Simulation summary

HSE06 hybrid DFT predicts that a neutral mercury-on-zinc antisite defect (site 1 of 2) in monoclinic magnesium mercury zinc telluride MgHg$_{2}$Zn$_{2}$Te$_{5}$ (Cm, No. 8) (30-atom host supercell) has a computed maximum bandgap in the neighbourhood of the Fermi energy of 0.992 eV and a computed E$_{LUMO}$ − E$_{HOMO}$ of 0.992 eV. PBE0 predicts that phosphorus incorporated on the selenium sublattice in tetragonal magnesium aluminum selenide MgAl$_{2}$Se$_{4}$ (I-42m, No. 121) (1-in-20 replacement) (remark: doubtful) has a computed maximum bandgap in the neighbourhood of the Fermi energy of 2.487 eV. HSE06 hybrid DFT gives tetragonal vanadium molybdenum oxide VMoO$_{5}$ (P4/n, No. 85) (remark: doubtful) a computed maximum bandgap in the neighbourhood of the Fermi energy of 2.472 eV. Experimentally, it has a band gap of 1.6 eV (photoacoustic spectroscopy). r2SCAN meta-GGA predicts that V substituting for Si in HfSiO4 (I41/amd) (1 in 8) has a computed maximum bandgap in the neighbourhood of the Fermi energy of 2.939 eV and a computed E$_{LUMO}$ − E$_{HOMO}$ of 0.413 eV. In the lab, undoped HfSiO4 (amorphous) shows a band gap of 6.0 eV. DD-RSH-CAM predicts that silicon incorporated on the aluminum sublattice (4-fold site) in monoclinic magnesium indium aluminum oxide MgInAlO$_{4}$ (Cm, No. 8) (1-in-4 replacement) has a computed maximum bandgap in the neighbourhood of the Fermi energy of 2.679 eV and a computed E$_{LUMO}$ − E$_{HOMO}$ of 0.000 eV. HISS gives a neutral hydrogen-site vacancy (site 2 of 3) in monoclinic RbCaH$_{6}$N$_{3}$ (C2/c, No. 15) (44-atom host supercell) (remark: doubtful) a computed maximum bandgap in the neighbourhood of the Fermi energy of 3.631 eV. HSE06 hybrid DFT gives orthorhombic yttrium scandium aluminum nitride YSc$_{4}$AlN$_{6}$ (Pmmm, No. 47) a computed maximum bandgap in the neighbourhood of the Fermi energy of 1.181 eV and a computed E$_{LUMO}$ − E$_{HOMO}$ of 1.181 eV. CAM-B3LYP predicts that a neutral hafnium interstitial in trigonal hafnium vanadium bromide HfVBr$_{6}$ (P-31m, No. 162) (24-atom host supercell) (remark: doubtful) has a computed maximum bandgap in the neighbourhood of the Fermi energy of 3.803 eV and a computed E$_{LUMO}$ − E$_{HOMO}$ of 3.803 eV. HISS gives CsRbLi4Sb2 (Pmm2) a computed maximum bandgap in the neighbourhood of the Fermi energy of 1.546 eV and a computed E$_{LUMO}$ − E$_{HOMO}$ of 1.546 eV. DD-r2SCANH predicts that Be substituting for Si (site 2 of 2) in SiO2 (P212121) (12.5% Be) has a computed maximum bandgap in the neighbourhood of the Fermi energy of 4.444 eV, a computed E$_{LUMO}$ − E$_{HOMO}$ of 3.790 eV, a total spin moment per cell of 2 μ_B and a highest spin moment of any atom of 0.676 μ_B. In the lab, undoped SiO2 (amorphous, fused silica) shows a band gap of 9.0 eV (298 K). rVV10 gives a neutral boron-site vacancy in monoclinic VB$_{2}$F$_{8}$ (C2/m, No. 12) (33-atom host supercell) a computed maximum bandgap in the neighbourhood of the Fermi energy of 2.640 eV and a computed E$_{LUMO}$ − E$_{HOMO}$ of 0.000 eV. HSE06 hybrid DFT gives zinc incorporated on the boron sublattice in rhombohedral SrB$_{2}$PtO$_{6}$ (R-3, No. 148) (1-in-8 replacement) a computed maximum bandgap in the neighbourhood of the Fermi energy of 3.123 eV, a computed E$_{LUMO}$ − E$_{HOMO}$ of 0.000 eV, a total spin moment per cell of 1 μ_B and a highest spin moment of any atom of 0.192 μ_B.